At the PBE0 level, InNbO4 (space group P2/c) shows an elastic constant C33 of 306 GPa, an elastic constant C44 of 73.3 GPa and an elastic constant C66 of 57.3 GPa.
At the SCAN level, cubic LaP12Ru4 (space group Im-3, #204) shows an elastic constant C33 of 322 GPa, an elastic constant C44 of 116 GPa and an elastic constant C66 of 116 GPa.
Experimentally, CoPt3 (Pm-3m) has a C44 of 102 GPa (L12 ordered (Cu3Au type), single crystal, 300 K, inelastic neutron scattering). According to PBEsol, L12-ordered CoPt3 has an elastic constant C33 of 370 GPa, an elastic constant C44 of 134 GPa and an elastic constant C66 of 134 GPa.
At the SCAN level, K2Zn(CN)4 (space group Fd-3m) shows an elastic constant C33 of 27.7 GPa, an elastic constant C44 of 3.5 GPa and an elastic constant C66 of 3.5 GPa.
According to PBE+D3, gadolinium aluminate perovskite has an elastic constant C33 of 367 GPa, an elastic constant C44 of 136 GPa and an elastic constant C66 of 150 GPa.
Experimentally, TmPO4 (I41/amd) has a C44 of 67 GPa (zircon, earlier measurement) and a C66 of 16 GPa (zircon, earlier measurement). According to PBE0, zircon-type thulium phosphate has an elastic constant C33 of 400 GPa, an elastic constant C44 of 84.8 GPa and an elastic constant C66 of 23.2 GPa.
According to revPBE, hexagonal Bi2Ge3O9 (space group P63/m, #176) has an elastic constant C33 of 45.3 GPa, an elastic constant C44 of 17.7 GPa and an elastic constant C66 of 33.1 GPa.
Experimentally, GaP (F-43m) has a C44 of 70.5 GPa (cubic, single crystal). At the MS2 level, zinc-blende GaP (space group F-43m) shows an elastic constant C33 of 139 GPa, an elastic constant C44 of 72.2 GPa and an elastic constant C66 of 72.2 GPa.
When RbCl (Fm-3m) is measured, the C44 is 4.7 GPa (295 K). According to r²SCAN, rock-salt rubidium chloride has an elastic constant C33 of 40.3 GPa, an elastic constant C44 of 4.8 GPa and an elastic constant C66 of 4.8 GPa.
At the MS2 level, eta-TiNi3 (space group P63/mmc) shows an elastic constant C33 of 413 GPa, an elastic constant C44 of 97.8 GPa and an elastic constant C66 of 117 GPa.
In the lab, MgAl2O4 (Fd-3m) shows a C44 of 156.5 GPa (spinel, single crystal, 300 K). According to PBE+D3, MgAl2O4 spinel (space group Fd-3m) has an elastic constant C33 of 263 GPa, an elastic constant C44 of 144 GPa and an elastic constant C66 of 144 GPa.
According to r²SCAN+rVV10, chalcopyrite zinc tin phosphide (space group I-42d, #122) has an elastic constant C33 of 116 GPa, an elastic constant C44 of 57.4 GPa and an elastic constant C66 of 57.1 GPa.
According to r²SCAN, rhombohedral K2Mg(CO3)2 (potassium magnesium carbonate) (space group R-3m, #166) has an elastic constant C33 of 64.0 GPa, an elastic constant C44 of 10.0 GPa and an elastic constant C66 of 61.8 GPa.
At the PBE level, antiferroelectric orthorhombic lead hafnate shows an elastic constant C33 of 235 GPa, an elastic constant C44 of 70.3 GPa and an elastic constant C66 of 76.2 GPa.
At the HSEsol level, chalcopyrite cadmium tin arsenide shows an elastic constant C33 of 82.6 GPa, an elastic constant C44 of 38.0 GPa and an elastic constant C66 of 37.0 GPa.
As measured, Y (P63/mmc) has a C33 of 76.9 GPa, a C44 of 24.31 GPa and a C66 of 24.7 GPa (hcp, 300 K). At the r²SCAN level, hcp yttrium shows an elastic constant C33 of 82.5 GPa, an elastic constant C44 of 27.2 GPa and an elastic constant C66 of 27.0 GPa.
Measurements on LiF (Fm-3m) find a C44 of 62.8 GPa (single crystal, 300 K, adiabatic). According to optB88-vdW, cubic LiF (lithium fluoride) (space group Fm-3m, #225) has an elastic constant C33 of 127 GPa, an elastic constant C44 of 63.5 GPa and an elastic constant C66 of 63.5 GPa.
At the MS2 level, benitoite (BaO9Si3Ti) shows an elastic constant C33 of 219 GPa, an elastic constant C44 of 58.6 GPa and an elastic constant C66 of 62.7 GPa.
Measurements on CuCl (F-43m) find a C44 of 13.6 GPa (cubic, single crystal, 298 K). According to r²SCAN+rVV10, zinc-blende copper(I) chloride has an elastic constant C33 of 67.1 GPa, an elastic constant C44 of 11.2 GPa and an elastic constant C66 of 11.2 GPa.
Experiment gives UO2 (Fm-3m) a C44 of 64 GPa (fluorite, single crystal). At the r²SCAN+rVV10 level, uraninite (uranium dioxide) shows an elastic constant C33 of 376 GPa, an elastic constant C44 of 69.7 GPa and an elastic constant C66 of 69.7 GPa.
According to RPBE, NaMgF3 (space group Pnma) has an elastic constant C33 of 106 GPa, an elastic constant C44 of 36.6 GPa and an elastic constant C66 of 38.5 GPa.
At the r²SCAN0 level, Mo (space group Im-3m) shows an elastic constant C33 of 562 GPa.
According to LDA, D03 Fe3Ga has an elastic constant C33 of 258 GPa, an elastic constant C44 of 164 GPa and an elastic constant C66 of 164 GPa.
At the RPBE level, zinc-blende CdSe (space group F-43m) shows an elastic constant C33 of 50.8 GPa, an elastic constant C44 of 21.0 GPa and an elastic constant C66 of 21.0 GPa.